{"formula": "KBH₄", "sg": "P4₂/nmc", "xc": "revPBE+D3", "lattice constant a [Å]": 4.670, "lattice constant c [Å]": 6.564, "measured": "a = 4.7, c = 6.598 Å (10 K, X-ray powder diffraction)"}
{"formula": "europium tungsten oxide (Eu₂W₃O₁₂)", "sg": "C2/c", "xc": "r2SCAN+rVV10", "lattice constant a [Å]": 7.625, "lattice constant b [Å]": 11.312, "lattice constant c [Å]": 11.439, "cell angle β [degrees]": 109.30}